First-principles data

rock salt GaN (space group Fm-3m)
functional: MVS
computed minimum direct energy gap: 4.011 eV
expt.: GaN (P63mc): band gap = 3.39 eV (300 K)

trigonal Mg₂Cd₃HgSe₆ (space group P3m1)
functional: HISS+SOC
computed minimum direct energy gap: 1.518 eV

tetragonal LiCuAl₂S₄ (space group I-4)
functional: GW (G0W0 from r²SCAN)
computed minimum direct energy gap: 3.456 eV

rhombohedral CsClF₆ (space group R-3), +0.8% isotropic strain within the (0001) plane
functional: DD-RSH-CAM+SOC
computed minimum direct energy gap: 7.070 eV

monoclinic ordered CdSnP₁.₅Sb₀.₅ (space group C2)
functional: HISS
computed minimum direct energy gap: 1.202 eV
hole conductivity effective mass (directional harmonic mean): 0.180 m_0

GaAl3As3Sb (space group Cm), -1% biaxial strain in the (100) plane
functional: DD-RSH-CAM
computed minimum direct energy gap: 1.699 eV

Mg3Zn3S2Se4 (space group Cm)
functional: revPBE0
computed minimum direct energy gap: 3.781 eV

cubic Be₃ZnSe₄ (space group P-43m), P = 10 GPa
functional: r2SCAN
computed minimum direct energy gap: 2.947 eV

O1-NiO₂
functional: r²SCAN+rVV10
computed minimum direct energy gap: 1.477 eV

tetragonal YZnAsO (space group P4/nmm), fixed YZnPO cell
functional: evGW0@r²SCAN
computed minimum direct energy gap: 1.850 eV
expt.: unstrained YZnAsO (P4/nmm): band gap = 1.9 eV (optical)

monoclinic ordered LiGaSe₁.₅Te₀.₅ (space group C2)
functional: DD-r²SCANH+SOC
computed minimum direct energy gap: 3.320 eV

orthorhombic SnZn₄Se₅ (space group Imm2), (001) in-plane biaxial strain of +1%, no out-of-plane cell relaxation
functional: DD-RSH-CAM
computed minimum direct energy gap: 1.994 eV

monoclinic Li₂BiSbTe₄ (space group P2/m)
functional: HSE06
computed minimum direct energy gap: 1.384 eV

MgHg3ZnTe5 (space group R3m), +2.4% uniaxial strain along [11-20]
functional: HISS
computed minimum direct energy gap: 0.774 eV
E_strain: 2.873 meV atom⁻¹
uniaxial tensile stress (negative in compression): 1.163 GPa

tetragonal Zr₂PtNiGe₂ (space group P-4m2)
functional: PBEsol
computed minimum direct energy gap: 0.735 eV

monoclinic AuGaS₂ (space group Cc)
functional: HSE06
computed minimum direct energy gap: 2.714 eV

rhombohedral TlBiSe₂ (space group R3m)
functional: LDA
computed minimum direct energy gap: 0.176 eV

Y2ScInN4 (space group Pmmm)
functional: SCAN+rVV10
computed minimum direct energy gap: 1.112 eV

rhombohedral ZrSn₂Se₆ (space group R-3), fixed TiSn₂Se₆ cell
functional: HSE06+D3(BJ)
remark: doubtful
computed minimum direct energy gap: 1.075 eV

rhombohedral CaY₂SnO₆ (space group R3), +1.5% isotropic strain within the (10-10) plane
functional: B3PW91
computed minimum direct energy gap: 5.651 eV

orthorhombic HfSi₂GeO₈ (space group Cmm2)
functional: HSEsol
computed minimum direct energy gap: 4.540 eV

rhombohedral Be₂CdZn₂S₅ (space group R3m), +3% isotropic strain within the (11-20) plane
functional: r2SCAN
computed minimum direct energy gap: 2.196 eV

Al7InO12 (space group Pm)
functional: optB88-vdW
computed minimum direct energy gap: 2.976 eV

rhombohedral ordered Mg₀.₄Cd₀.₄Hg₀.₂Te (space group R3m), -1.2% isotropic strain within the (0001) plane
functional: HSE06
computed minimum direct energy gap: 1.327 eV
E_strain: 2.284 meV atom⁻¹
mean in-plane stress (negative in compression): -0.887 GPa

tetragonal Fr₂NbSeI₅ (space group I4mm), fixed Fr₂NbSeBr₅ cell
functional: HSE06
computed minimum direct energy gap: 1.326 eV

orthorhombic ordered Cd₀.₂Zn₀.₈Se₀.₂Te₀.₈ (space group Imm2)
functional: DD-r²SCANH+SOC
computed minimum direct energy gap: 1.992 eV

rhombohedral ordered In₀.₅Al₀.₅Sb (space group R3m), [11-20] axis strained uniaxially by -0.8%
functional: HSEsol
computed minimum direct energy gap: 0.928 eV

trigonal BaTaBiO₆ (space group P312)
functional: HSE06
computed minimum direct energy gap: 3.103 eV
Voigt–Reuss–Hill shear modulus: 34.64 GPa
VRH-averaged elastic modulus E: 91.38 GPa
elastic modulus C11: 189.7 GPa
elastic modulus C12: 102.8 GPa
elastic modulus C13: 44.36 GPa

BaSrSeSO8 (space group P3m1), +1% biaxial strain in the (10-10) plane
functional: mTASK
computed minimum direct energy gap: 6.504 eV

tetragonal ordered Mg₀.₂₅Cd₀.₅Hg₀.₂₅Se (space group I-42m)
functional: HSE06
computed minimum direct energy gap: 1.585 eV

monoclinic KRbLaSbSe₄ (space group P2/m)
functional: r²SCAN50
computed minimum direct energy gap: 3.896 eV

NaN3 (space group R-3m)
functional: LDA
computed minimum direct energy gap: 4.338 eV